Calculated properties

Compound & Space group & Method & Remark & Result & experimental value \\
\hline
NiAgF$_3$ & C2/m, monoclinic & r²SCAN+U & the magnetic order is undecided & largest atomic moment 1.72 μB; magnetisation 0.36 T; lead of parallel spins over the best other order 0.0 meV per magnetic atom & - \\
Co$_5$Y & P6/mmm, hexagonal & r²SCAN & - & largest atomic moment 1.87 μB; magnetisation 1.12 T; size of the spin polarisation at Fermi level 68 % & ordered moment 1.74 μB (CaCu5 type, for Co, neutron diffraction), saturation magnetisation 1.06 T (CaCu5 type, 298 K, spontaneous polarisation Js) \\
chromium(II,III) fluoride (Cr$_2$F$_5$) & C2/c, monoclinic & r²SCAN+U+rVV10 & - & largest atomic moment 3.06 μB; magnetisation 0.00 T; lead of parallel spins over the best other order -8 meV per magnetic atom & ordered moment 3.59 μB (for Cr, 2 K, neutron powder diffraction) \\
lithium iron(III) oxide (LiFeO$_2$) & Pna2$_1$, orthorhombic & r²SCAN+U & - & largest atomic moment 3.71 μB; magnetisation 0.00 T; lead of parallel spins over the best other order -252.1 meV per magnetic atom & LiFeO2 (tetragonal, I41/amd): ordered moment 4.5 μB (for Fe, 77 K) \\
KF$_2$ & R$\bar{3}$m, rhombohedral & r²SCAN+rVV10 & - & largest atomic moment 0.48 μB; magnetisation 0.25 T; lead of parallel spins over the best other order 0.0 meV per magnetic atom & - \\
Cr$_3$Mn$_2$LiO$_8$ & R3m, rhombohedral & PBE+U & the magnetic order is undecided & largest atomic moment 4.01 μB; magnetisation 1.31 T; lead of parallel spins over the best other order 0.0 meV per magnetic atom & - \\
CoTiAs$_2$ & P$\bar{3}$m1, trigonal & r²SCAN & - & largest atomic moment 0.77 μB; magnetisation 0.23 T; size of the spin polarisation at Fermi level 61 %; lead of parallel spins over the best other order 16.8 meV per magnetic atom & - \\
VScF$_6$ & Imma, orthorhombic & r²SCAN+U & the magnetic order is undecided & largest atomic moment 1.55 μB; magnetisation 0.16 T; lead of parallel spins over the best other order 0.0 meV per magnetic atom & - \\
PdEu$_2$BaO$_5$ & P4/mbm, tetragonal & r²SCAN & - & largest atomic moment 6.01 μB & - \\
MgEuF$_4$ & Cmc2$_1$, orthorhombic & GGA-PBE & - & largest atomic moment 6.75 μB; magnetisation 0.97 T; lead of parallel spins over the best other order 0.0 meV per magnetic atom & - \\
Cr$_2$FeTe$_4$ & C2/m, monoclinic & GGA-PBE & - & largest atomic moment 2.82 μB; magnetisation 0.00 T; size of the spin polarisation at Fermi level 0.0 %; lead of parallel spins over the best other order -17 meV per magnetic atom & - \\
KCo4S4 & I4/mmm & r²SCAN & the magnetic order is undecided & largest atomic moment 2.14 μB; magnetisation 0.00 T; size of the spin polarisation at Fermi level 0.0 %; lead of parallel spins over the best other order -3 meV per magnetic atom & - \\
AlCuZr & Imma, orthorhombic & GGA-PBEsol & - & largest atomic moment 0.33 μB; magnetisation 0.15 T; size of the spin polarisation at Fermi level 8 %; lead of parallel spins over the best other order 6 meV per magnetic atom & - \\
Co2(PO4)F & I41/amd & r²SCAN+rVV10 & - & largest atomic moment 2.58 μB; magnetisation 0.00 T; lead of parallel spins over the best other order -20.7 meV per magnetic atom & - \\
PaTh$_3$O$_8$ & Pm$\bar{3}$m, cubic & r²SCAN & the magnetic order is undecided & largest atomic moment 0.75 μB; magnetisation 0.07 T; lead of parallel spins over the best other order 1 meV per magnetic atom & - \\
V$_3$Fe$_3$O$_{10}$ & P$\bar{1}$, triclinic & r²SCAN+U & - & largest atomic moment 3.95 μB; magnetisation 0.79 T & - \\
NiBa$_3$S$_5$ & I4/mcm, tetragonal & r²SCAN & - & largest atomic moment 1.18 μB; magnetisation 0.10 T; size of the spin polarisation at Fermi level 92 %; lead of parallel spins over the best other order 32 meV per magnetic atom & - \\
Cd$_4$CuLa$_5$ & P4/mmm, tetragonal & r²SCAN & - & largest atomic moment 0.17 μB; magnetisation 0.02 T; size of the spin polarisation at Fermi level 4 %; lead of parallel spins over the best other order 0.0 meV per magnetic atom & - \\
HfUPa & P6$_3$/mmc, hexagonal & r²SCAN & - & largest atomic moment 1.74 μB; magnetisation 0.00 T; size of the spin polarisation at Fermi level 0.0 %; lead of parallel spins over the best other order -141.2 meV per magnetic atom & - \\
rutile molybdenum dioxide & P4$_2$/mnm, tetragonal & r²SCAN+U & - & largest atomic moment 1.24 μB; magnetisation 0.67 T; size of the spin polarisation at Fermi level 100 %; lead of parallel spins over the best other order 58 meV per magnetic atom & - \\
Na2CuNiF6 & P21/c & r²SCAN+U & - & largest atomic moment 1.73 μB; magnetisation 0.00 T; lead of parallel spins over the best other order -24 meV per magnetic atom & - \\
V$_2$Cr$_3$TlS$_8$ & Cm, monoclinic & r²SCAN & - & largest atomic moment 2.71 μB; magnetisation 0.00 T; lead of parallel spins over the best other order -16 meV per magnetic atom & - \\
cryolite-type GdNa$_3$Cl$_6$ & - & GGA-PBE & - & largest atomic moment 6.88 μB; magnetisation 0.31 T; lead of parallel spins over the best other order 0.0 meV per magnetic atom & - \\
KVF3 & P63/m & GGA-PBE & - & largest atomic moment 1.97 μB; magnetisation 0.00 T; lead of parallel spins over the best other order -242 meV per magnetic atom & - \\
MnRu2P & Fm-3m & r²SCAN & - & largest atomic moment 3.47 μB; magnetisation 0.92 T; size of the spin polarisation at Fermi level 94 %; lead of parallel spins over the best other order 5 meV per magnetic atom & - \\
FeB & Cmcm & GGA-PBE & - & largest atomic moment 1.28 μB; magnetisation 0.00 T; size of the spin polarisation at Fermi level 0.0 %; lead of parallel spins over the best other order -2 meV per magnetic atom & FeB (Pnma): ordered moment 1.1 μB (for Fe, 4 K, magnetisation), saturation moment per atom 0.549 μB (powder, magnetometry) \\
Mn$_3$Se$_2$S & P$\bar{6}$2m, hexagonal & r²SCAN+rVV10 & - & largest atomic moment 4.25 μB; magnetisation 0.00 T; lead of parallel spins over the best other order -205 meV per magnetic atom & - \\
TlZnY$_2$ & Fm$\bar{3}$m, cubic & r²SCAN & the magnetic order is undecided & largest atomic moment 0.08 μB; magnetisation 0.04 T; size of the spin polarisation at Fermi level 1 %; lead of parallel spins over the best other order 1 meV per magnetic atom & - \\
AgAs$_2$O$_6$ & P3$_1$12, trigonal & r²SCAN & - & largest atomic moment 0.47 μB; magnetisation 0.00 T; lead of parallel spins over the best other order -23 meV per magnetic atom & - \\
MnMgGe & P4/nmm, tetragonal & GGA-PBE & - & largest atomic moment 3.59 μB; magnetisation 0.00 T; size of the spin polarisation at Fermi level 0.0 %; lead of parallel spins over the best other order -238 meV per magnetic atom & ordered moment 3.3 μB (powder, for Mn, 2 K, neutron diffraction) \\
nickel metavanadate (NiV$_2$O$_6$) & C2/m, monoclinic & r²SCAN+U & the magnetic order is undecided & largest atomic moment 1.69 μB; magnetisation 0.00 T; lead of parallel spins over the best other order -0.4 meV per magnetic atom & - \\
perovskite FeTiO3 & Pnma & r²SCANh & - & largest atomic moment 3.46 μB; magnetisation 0.00 T; lead of parallel spins over the best other order -23 meV per magnetic atom & FeTiO3 (ilmenite, R-3): ordered moment 4 μB (for Fe) \\